Computed values

Q: What does DFT (r2SCAN) give for KCu₃Se₃ (potassium copper selenide) in Pm3̄n, no. 223?
A: The enthalpy of formation is -0.5 eV/atom.

Q: What does DFT (r2SCAN) give for Cd₂At₂I₂O₁₂ in P2₁, no. 4?
A: The electronic contribution to the dielectric constant is 4.58.

Task: estimate the DFT (r2SCAN) result for CuTiGeAs in P4/nmm, no. 129.
Answer: enthalpy of formation -0.5 eV/atom

Q: What does DFT (r2SCAN) give for the Ca-Zn-Al compound CaZnAl₃ in I4mm, no. 107?
A: The mean atomic volume is 20 Å³/atom.

Q: What does vdW-DF3-opt2 give for 1T-titanium(IV) sulfide?
A: The calculated density is 3.34 g/cm3 and the density of states at the Fermi level is 0.15 per eV per atom.
As measured, TiS2 (P-3m1) has a density of 3.22 g/cm³ (hexagonal).

Q: What does G0W0 from r²SCAN (with r²SCAN's spin-orbit coupling added) give for CsBiS₂ (cesium bismuth sulfide) in R3̄m, no. 166?
A: The computed lowest direct G₀W₀ quasiparticle gap including SOC is 2.07 eV and the computed minimum direct gap minus fundamental gap from G0W0 with spin-orbit coupling is 0.39 eV.

Task: estimate the DFT (r2SCAN) result for tricalcium tungstate in R3, no. 146.
Answer: mean atomic volume 13 Å³/atom
As measured, Ca3WO6 (P21/c) has a volume of 12.91 Å³/atom (diffraction).

Q: What does r²SCAN+rVV10 give for FGaT in P6₃/mmc, no. 194 (remark: the magnetic order is undecided)?
A: The magnetization M is 1.2 Bohr magnetons per atom.
In the lab, it shows a saturation moment per atom of 0.8403 μB (single crystal, 3 K, vibrating sample magnetometry).

Task: estimate the DFT (r2SCAN) result for Tl₃NbO₄ (thallium niobium oxide) in P6₃, no. 173.
Answer: mean atomic volume 24 Å³/atom

Q: What does DFT-PBEsol give for Ca₂Cd₅Si (calcium cadmium silicide) in P4/mmm, no. 123 (wavelength: 532, thickness: 10)?
A: The smallest principal value of ħω_p is 5.67 eV, the optical reflectance for 532 nm light is 77 %, the negative of the ratio of the real to the imaginary part of the permittivity at 532 nm is 1.55, the CIE L* is 91, the a* is 1 and the b* is 1.

Q: What does hybrid DFT (HSE06) give for Pb₇GeS₈ in P2₁3, no. 198?
A: The computed smallest direct gap is 1.66 eV.

Task: estimate the DD-r²SCANH with spin-orbit coupling result for Cs₃AgO (cesium silver oxide) in P6₃/mmc, no. 194.
Answer: computed energy gap 2.8 eV